Computed values

Task: estimate the DFT-r2SCAN result for ordered AgIn0.5Ga0.5O2 (#166) (1 + 1 superlattice).
Answer: mass per unit volume 7.230 g/cc, mean nearest-neighbor separation 2.078 angstrom, lattice parameter along the a axis 3.128 angstrom, length of lattice vector c 37.74 angstrom, average distance between Ga and its 6 nearest neighbours 2.043 angstrom and average distance between In and its 6 nearest neighbours 2.142 angstrom

Q: What does DFT-HSE06 give for BaAs3 (P21/c)?
A: The mass per unit volume is 5.165 g/cc, the mean nearest-neighbor separation is 2.672 angstrom, the lattice parameter along the a axis is 6.746 angstrom, the lattice constant b is 8.096 angstrom, the length of lattice vector c is 8.822 angstrom and the angle between the a and c axes of the conventional cell is 104.9 deg.

Q: What does DFT-HSE06 give for BeCu2SnSe2S2 (C2)?
A: The mass per unit volume is 4.924 g/cc, the mean nearest-neighbor separation is 2.246 angstrom, the lattice parameter along the a axis is 7.742 angstrom, the lattice constant b is 10.72 angstrom, the length of lattice vector c is 5.448 angstrom and the angle between the a and c axes of the conventional cell is 134.7 deg.

Q: What does r²SCAN+D3(BJ) give for Cu2TiCl6 (R3)?
A: The mass per unit volume is 3.316 g/cc, the mean nearest-neighbor separation is 2.226 angstrom, the lattice parameter along the a axis is 6.241 angstrom, the length of lattice vector c is 17.27 angstrom and the average Ti-site bond length (6 nearest neighbors) is 2.365 angstrom.

Task: estimate the DFT-r2SCAN result for ClI5InNa3 (#1).
Answer: mass per unit volume 3.943 g/cc, mean nearest-neighbor separation 2.836 angstrom, lattice parameter along the a axis 7.747 angstrom, lattice constant b 7.846 angstrom, length of lattice vector c 7.968 angstrom and average distance between Cl and its 4 nearest neighbours 2.772 angstrom

Q: What does r²SCAN+D3(BJ) give for ordered Zn0.5Cd0.5N2F2 (#12)?
A: The mass per unit volume is 3.465 g/cc, the mean nearest-neighbor separation is 1.682 angstrom, the lattice parameter along the a axis is 16.34 angstrom, the lattice constant b is 3.328 angstrom, the length of lattice vector c is 5.815 angstrom and the angle between the a and c axes of the conventional cell is 110.1 deg.

Task: estimate the DFT-r2SCAN result for ordered W0.5Mo0.5Rh (#65).
Answer: mass per unit volume 13.85 g/cc, mean nearest-neighbor separation 2.731 angstrom, lattice parameter along the a axis 5.468 angstrom, lattice constant b 7.800 angstrom, length of lattice vector c 2.731 angstrom and average Rh-site bond length (12 nearest neighbors) 2.741 angstrom

Q: What does DFT-r2SCAN give for HgMg3STe3 (Amm2)?
A: The mass per unit volume is 4.552 g/cc, the mean nearest-neighbor separation is 2.638 angstrom, the lattice parameter along the a axis is 4.493 angstrom, the lattice constant b is 8.950 angstrom, the length of lattice vector c is 12.49 angstrom and the average Mg-site bond length (4 nearest neighbors) is 2.724 angstrom.

Q: What does DFT-r2SCAN give for Al2AsGa2N3 (#156)?
A: The mass per unit volume is 4.793 g/cc, the mean nearest-neighbor separation is 1.991 angstrom, the lattice parameter along the a axis is 3.330 angstrom, the length of lattice vector c is 11.20 angstrom and the average N-site bond length (4 nearest neighbors) is 1.986 angstrom.

Q: What does DFT-r2SCAN give for Mg3YZn4 (P4/mmm)?
A: The mass per unit volume is 4.710 g/cc, the mean nearest-neighbor separation is 2.865 angstrom, the lattice parameter along the a axis is 4.610 angstrom, the length of lattice vector c is 7.021 angstrom and the average Zn-site bond length (14 nearest neighbors) is 3.089 angstrom.

Task: estimate the DFT-r2SCAN result for C6PbSi5 (#25).
Answer: mass per unit volume 5.099 g/cc, mean nearest-neighbor separation 1.911 angstrom, lattice parameter along the a axis 3.169 angstrom, lattice constant b 9.586 angstrom, length of lattice vector c 4.499 angstrom and average Pb-site bond length (4 nearest neighbors) 2.206 angstrom

Task: estimate the DFT-PBEsol result for CaRu2S6 (#162).
Answer: mass per unit volume 4.529 g/cc, mean nearest-neighbor separation 2.370 angstrom, lattice parameter along the a axis 6.422 angstrom, length of lattice vector c 4.461 angstrom and average distance between S and its 2 nearest neighbours 2.334 angstrom

Task: estimate the DFT-HSE06 result for AgLaO3 (#40).
Answer: mass per unit volume 6.549 g/cc, mean nearest-neighbor separation 2.067 angstrom, lattice parameter along the a axis 5.668 angstrom, lattice constant b 13.12 angstrom, length of lattice vector c 4.022 angstrom and average Ag-site bond length (4 nearest neighbors) 1.978 angstrom

Q: What does DFT-r2SCAN give for F8HgSr3 (#221)?
A: The mass per unit volume is 5.406 g/cc, the mean nearest-neighbor separation is 2.463 angstrom, the lattice parameter along the a axis is 5.739 angstrom, the average distance between Sr and its 8 nearest neighbours is 2.496 angstrom and the average distance between Hg and its 8 nearest neighbours is 2.452 angstrom.

Task: estimate the r²SCAN+D3(BJ) result for ordered SbSeI0.25Cl0.75 (#8).
Answer: mass per unit volume 4.817 g/cc, mean nearest-neighbor separation 2.749 angstrom, lattice parameter along the a axis 25.41 angstrom, lattice constant b 4.008 angstrom, length of lattice vector c 7.039 angstrom and angle between the a and c axes of the conventional cell 94.68 deg

Q: What does DFT-r2SCAN give for Cs2V2TeSSe4 (P1)?
A: The mass per unit volume is 4.337 g/cc, the mean nearest-neighbor separation is 2.586 angstrom, the lattice parameter along the a axis is 6.214 angstrom, the lattice constant b is 7.433 angstrom, the length of lattice vector c is 8.003 angstrom and the average distance between S and its 2 nearest neighbours is 2.223 angstrom.

Task: estimate the rVV10 result for CaGe2AsP (P2/m).
Answer: mass per unit volume 4.218 g/cc, mean nearest-neighbor separation 2.647 angstrom, lattice parameter along the a axis 6.839 angstrom, lattice constant b 3.953 angstrom, length of lattice vector c 8.779 angstrom and angle between the a and c axes of the conventional cell 104.9 deg

Q: What does DFT-r2SCAN give for C5Ge2Sn (#160)?
A: The mass per unit volume is 5.735 g/cc, the mean nearest-neighbor separation is 1.756 angstrom, the lattice parameter along the a axis is 3.198 angstrom, the length of lattice vector c is 31.79 angstrom and the average C-site bond length (4 nearest neighbors) is 1.895 angstrom.

Q: What does DFT-r2SCAN give for GeHf2Mg2O8 (#5)?
A: The mass per unit volume is 6.515 g/cc, the mean nearest-neighbor separation is 1.976 angstrom, the lattice parameter along the a axis is 10.14 angstrom, the lattice constant b is 5.990 angstrom, the length of lattice vector c is 5.239 angstrom and the angle between the a and c axes of the conventional cell is 103.8 deg.

Task: estimate the DFT-PBEsol result for LaSe4Y3 (#221).
Answer: mass per unit volume 6.184 g/cc, mean nearest-neighbor separation 2.893 angstrom, lattice parameter along the a axis 5.786 angstrom, average distance between La and its 6 nearest neighbours 2.893 angstrom and average distance between Y and its 6 nearest neighbours 2.893 angstrom

Task: estimate the DFT-r2SCAN result for MgZn2CdS3Se (Cm).
Answer: mass per unit volume 4.092 g/cc, mean nearest-neighbor separation 2.396 angstrom, lattice parameter along the a axis 13.21 angstrom, lattice constant b 3.965 angstrom, length of lattice vector c 6.964 angstrom and angle between the a and c axes of the conventional cell 99.97 deg

Q: What does DFT-r2SCAN give for P2TaV (#164)?
A: The mass per unit volume is 8.376 g/cc, the mean nearest-neighbor separation is 2.432 angstrom, the lattice parameter along the a axis is 3.244 angstrom, the length of lattice vector c is 6.392 angstrom and the average Ta-site bond length (6 nearest neighbors) is 2.525 angstrom.

Task: estimate the DFT-PBEsol result for trigonal barium silicide (#164).
Answer: mass per unit volume 4.383 g/cc, mean nearest-neighbor separation 2.696 angstrom, lattice parameter along the a axis 4.036 angstrom, length of lattice vector c 5.196 angstrom and average Ba-site bond length (6 nearest neighbors) 3.269 angstrom
Experimentally, BaSi2 (P-3m1) has a density of 4.26 g/cm³ (high-pressure form, EuGe2 type) and a = 4.061, c = 5.293 Å (polycrystal, powder XRD).

Task: estimate the DFT-r2SCAN result for CsLuSeTe (#160).
Answer: mass per unit volume 6.161 g/cc, mean nearest-neighbor separation 3.096 angstrom, lattice parameter along the a axis 4.296 angstrom, length of lattice vector c 26.03 angstrom and average Lu-site bond length (6 nearest neighbors) 2.953 angstrom

Q: What does DFT-r2SCAN give for ordered Ga0.75Al0.25Sb0.5As0.5 (#25)?
A: The mass per unit volume is 5.063 g/cc, the mean nearest-neighbor separation is 2.529 angstrom, the lattice parameter along the a axis is 4.181 angstrom, the lattice constant b is 4.182 angstrom, the length of lattice vector c is 11.81 angstrom and the average Sb-site bond length (4 nearest neighbors) is 2.621 angstrom.

Q: What does DFT-HSE06 give for ordered Zn0.5Hg0.5Se0.25Te0.75 (#25)?
A: The mass per unit volume is 6.763 g/cc, the mean nearest-neighbor separation is 2.639 angstrom, the lattice parameter along the a axis is 4.408 angstrom, the lattice constant b is 8.846 angstrom, the length of lattice vector c is 6.257 angstrom and the average distance between Zn and its 4 nearest neighbours is 2.635 angstrom.

Task: estimate the DFT-r2SCAN result for ClI2In2Na (#15).
Answer: mass per unit volume 4.400 g/cc, mean nearest-neighbor separation 3.009 angstrom, lattice parameter along the a axis 7.508 angstrom, lattice constant b 14.99 angstrom, length of lattice vector c 7.909 angstrom and angle between the a and c axes of the conventional cell 113.3 deg

Q: What does DFT-r2SCAN give for CoRbSe2 (#119)?
A: The mass per unit volume is 4.972 g/cc, the mean nearest-neighbor separation is 2.572 angstrom, the lattice parameter along the a axis is 3.987 angstrom, the length of lattice vector c is 12.70 angstrom and the average Co-site bond length (4 nearest neighbors) is 2.253 angstrom.

Task: estimate the DFT-r2SCAN result for Cs3LaS6Sc2 (#8).
Answer: mass per unit volume 4.017 g/cc, mean nearest-neighbor separation 2.848 angstrom, lattice parameter along the a axis 6.966 angstrom, lattice constant b 12.06 angstrom, length of lattice vector c 8.398 angstrom and angle between the a and c axes of the conventional cell 106.1 deg

Q: What does DFT-PBEsol give for Al2PtRhTi2 (#187)?
A: The mass per unit volume is 8.445 g/cc, the mean nearest-neighbor separation is 2.543 angstrom, the lattice parameter along the a axis is 4.412 angstrom, the length of lattice vector c is 5.223 angstrom and the average Al-site bond length (11 nearest neighbors) is 2.731 angstrom.

Q: What does DFT-r2SCAN give for As2BiGa4N (#121)?
A: The mass per unit volume is 6.470 g/cc, the mean nearest-neighbor separation is 2.206 angstrom, the lattice parameter along the a axis is 5.582 angstrom, the length of lattice vector c is 10.74 angstrom and the average Bi-site bond length (4 nearest neighbors) is 2.701 angstrom.

Task: estimate the HSE06+D3 result for SSeSr (#63).
Answer: mass per unit volume 3.982 g/cc, mean nearest-neighbor separation 2.532 angstrom, lattice parameter along the a axis 4.104 angstrom, lattice constant b 19.72 angstrom, length of lattice vector c 4.095 angstrom and average Sr-site bond length (9 nearest neighbors) 3.163 angstrom